First-principles data

Within AM05, BrFr$_6$ISe$_2$ (space group #187) is found to have a V/N of 61.2 Å³ per atom.
perovskite O$_3$RuY ((010) biaxial strain, ε = +2.4%) was studied in GGA-PBEsol (remark: without LO-TO splitting), where its maximum zone-center phonon frequency (no LO-TO splitting) equals 610 cm-1.
Within HSE06, Ta2CrCo3 (space group R-3m) is found to have a DOS within ~0.4 eV of E$_F$ of 0.549 states/eV per atom, a G$_{Hill}$ of 135.4 GPa, a Young's modulus (Voigt–Reuss–Hill average) of 348.7 GPa, a C11 of 467.6 GPa, a C12 of 153.7 GPa and a C13 of 178.9 GPa.
Within r²SCAN, AlAs$_3$In$_2$ (space group #8) is found to have a calculated energy band gap of 0.00 eV.
ordered BaS$_{0.5}$Se$_{0.5}$ (space group #123) (lattice parameters set to Sr$_2$SSe values) was studied in GGA-PBEsol, where its static k value equals 12.6.
Within GGA-PBEsol, GaS$_2$Sb (space group #13) is found to have a formation energy from the elements of -0.41 eV atom⁻¹.
Within LDA, LiS$_8$ (space group #12) is found to have a V/N of 18.8 Å³ per atom.
Within GGA-PBEsol, ordered Cd$_{0.5}$Hg$_{0.5}$Se (space group #8) is found to have a highest zone-center phonon frequency of the computed cell of 181.3 cm-1 and a CdSe–HgSe mixing energy (P63mc endmembers as reference) of 3.664 meV per atom.
AlMg$_2$Zn$_3$ (space group #166) ((0001) biaxial strain, ε = -1.6%) was studied in N12 (remark: doubtful), where its E$_{strain}$ equals 3.139 meV per atom.
Ba$_2$CaSe$_4$Sr (space group #10) was studied in GGA-PBEsol, where its bulk modulus equals 44 GPa.
Within GGA-PBEsol, CdMg$_2$S$_2$Te$_3$Zn$_2$ (space group #8) is found to have a polycrystalline shear wave velocity of 1.980 km s⁻¹ and a Debye temperature from elastic wave velocities of 220.7 K.
AlCuIrTi (space group #216) was studied in r²SCAN, where its crystal density equals 9.863 g cm⁻³, its avg. NN distance r$_{NN}$ equals 2.624 Å, its cell parameter a equals 6.061 Å and its average of the 8 shortest interatomic distances from the Ir site equals 2.624 Å.
cubic perovskite CsF$_3$Hg (space group #221) was studied in LDA, where its average electron effective mass equals 0.32 mₑ.
As$_2$SiSr (space group #122) was studied in GGA-PBEsol, where its lowest Γ-point phonon frequency excluding acoustic modes (imaginary reported as negative) equals 68.70 cm-1.
Cu3Au-type InNi$_3$ (+2.4% uniaxial strain parallel to [001]) was studied in LDA, where its DOS within ~0.2 eV of E$_F$ equals 1.177 states/eV per atom, its mean magnitude of the group velocity on the Fermi surface equals 2.113 10⁵ m/s, its spin polarization ratio near the Fermi energy equals -39.62 % and its maximum spin magnetic moment on a single atom equals 0.223 Bohr magnetons.
AsHfPTi (space group #186) was studied in GGA-PBEsol, where its bulk modulus equals 142 GPa.
AuILi$_2$ (space group #225) was studied in SevenNet-l3i5 (machine-learned potential), where its V/N equals 21.6 Å³ per atom.
GaIr$_2$SiSr$_2$ (space group #99) was studied in r²SCAN, where its DOS within ~0.4 eV of E$_F$ equals 0.454 states/eV per atom.
Within LDA, PdPt5Ag2 (space group Immm) (-0.8% uniaxial strain along [001]) is found to have a DOS within ~0.2 eV of E$_F$ of 0.989 states/eV per atom.
Ca2MgNBi (space group P4/mmm) was studied in PET-OMat-S (machine-learned potential), where its lowest Γ-point phonon frequency excluding acoustic modes (imaginary reported as negative) equals 73.04 cm-1.
Within r²SCAN, Ag$_3$HfNaSe$_4$ (space group #215) is found to have a lowest Γ-point phonon frequency excluding acoustic modes (imaginary reported as negative) of 31.87 cm-1, a one-third of the trace of the high-frequency dielectric tensor of 5.085, a directionally averaged long-wavelength refractive index of 2.255 and a double refraction (n$_e$ − n$_o$) of 0.000.
cadmoselite (CdSe) was studied in GGA-PBEsol, where its V/N equals 28.1 Å³ per atom. As measured, CdSe (P63mc) has a volume of 28.05 Å³/atom (diffraction).
Within LDA, Hf$_2$NSn (space group #166) is found to have a DOS within ~0.2 eV of E$_F$ of 0.489 states/eV per atom and a mean magnitude of the group velocity on the Fermi surface of 5.896 10⁵ m/s.
NaSe$_2$Ta (space group #187) was studied in HSE06, where its calculated lowest direct bandgap equals 1.673 eV.